First-principles data

Task: estimate the SevenNet-l3i5+D3(BJ) (machine-learned potential) result for Mg$_3$SSe$_2$ (space group I-4m2).
Answer: ΔH$_f$ -1.31 eV atom⁻¹

Q: What does PBEsol give for NiZnAs$_2$Te$_2$ (space group Pmn2$_1$)?
A: The ΔH$_f$ is -0.05 eV atom⁻¹.

Q: What does rev-vdW-DF2 give for a two-dimensional (2D) nanosheet of SnGeS$_2$Se$_2$ (space group Pm) (1 layer thick)?
A: The ΔH$_f$ is -0.22 eV atom⁻¹.

Q: What does PBE give for ZnAl (space group R-3m)?
A: The ΔH$_f$ is 0.01 eV atom⁻¹.

Q: What does SevenNet-0+D3(BJ) (machine-learned potential) give for a two-dimensional (2D) nanosheet of alpha-GaGeTe (1 layer thick)?
A: The ΔH$_f$ is -0.18 eV atom⁻¹.

Q: What does LDA give for Y$_3$CdAlS$_7$ (space group P6$_3$) (remark: doubtful: it includes the strain energy of another functional's geometry)?
A: The ΔH$_f$ is -1.76 eV atom⁻¹.

Task: estimate the SevenNet-0 (machine-learned potential) result for Al$_2$CoCu (space group P4/mmm).
Answer: ΔH$_f$ -0.44 eV atom⁻¹

Q: What does PBEsol+D3 give for ordered BeBr$_{0.5}$Cl$_{1.5}$ (space group Cm)?
A: The ΔH$_f$ is -1.43 eV atom⁻¹.

Q: What does LDA give for SrBiO$_2$Br (space group Cmcm)?
A: The ΔH$_f$ is -2.29 eV atom⁻¹.

Task: estimate the PBEsol result for ordered Hf$_{0.5}$Ti$_{0.5}$Si$_2$ (space group Amm2).
Answer: ΔH$_f$ -0.66 eV atom⁻¹

Q: What does PBEsol give for TaNb2W3C5 (space group Cm)?
A: The ΔH$_f$ is -0.33 eV atom⁻¹.

Q: What does r2SCAN give for Ni$_3$Te$_2$ (space group P2$_1$/m) (remark: doubtful: it includes the strain energy of another functional's geometry)?
A: The ΔH$_f$ is -0.14 eV atom⁻¹.

Task: estimate the PET-OMat-S (machine-learned potential) result for MoFePtNi (space group P4mm).
Answer: ΔH$_f$ -0.11 eV atom⁻¹

Q: What does PBE give for HfTi$_2$C$_3$ (space group P-3m1)?
A: The ΔH$_f$ is -0.87 eV atom⁻¹.

Task: estimate the PW91 result for Sc4AlCu3 (space group Im-3m) (remark: doubtful: it includes the strain energy of another functional's geometry).
Answer: ΔH$_f$ -0.31 eV atom⁻¹

Task: estimate the MACE-MPA-0 (machine-learned potential) result for HfZrSn$_2$O$_8$ (space group I-4).
Answer: ΔH$_f$ -2.64 eV atom⁻¹

Q: What does PBE give for Cd$_2$Zn$_8$Te$_5$SSe$_4$ (space group Pm) (remark: doubtful: it includes the strain energy of another functional's geometry)?
A: The ΔH$_f$ is -0.52 eV atom⁻¹.

Task: estimate the LDA result for ordered Sb$_2$Se$_{1.5}$S$_{1.5}$ (space group P2/m).
Answer: ΔH$_f$ -0.26 eV atom⁻¹

Task: estimate the PBE result for ilmenite-type LiNbO$_3$ (space group R-3).
Answer: ΔH$_f$ -2.60 eV atom⁻¹
In the lab, LiNbO3 (rhombohedral, R3c) shows a formation enthalpy of -1342 kJ/mol (powder, 298 K, oxide melt solution calorimetry with thermochemical cycle).

Q: What does LDA give for In3P2Sb (space group I-4m2) (remark: doubtful: it includes the strain energy of another functional's geometry)?
A: The ΔH$_f$ is -0.14 eV atom⁻¹.

Task: estimate the PBEsol result for YAl$_3$P$_2$N$_2$ (space group Cm).
Answer: ΔH$_f$ -0.94 eV atom⁻¹

Task: estimate the LDA result for Pd3Pt2NiGe3 (space group Pm) (remark: doubtful: it includes the strain energy of another functional's geometry).
Answer: ΔH$_f$ -0.47 eV atom⁻¹

Q: What does MACE-MPA-0+D3(BJ) (machine-learned potential) give for BaSrHfZrO$_6$ (space group P4/nmm)?
A: The ΔH$_f$ is -3.53 eV atom⁻¹.

Task: estimate the PBE result for TaSnS3Se (space group Pm) (remark: doubtful: it includes the strain energy of another functional's geometry).
Answer: ΔH$_f$ -0.63 eV atom⁻¹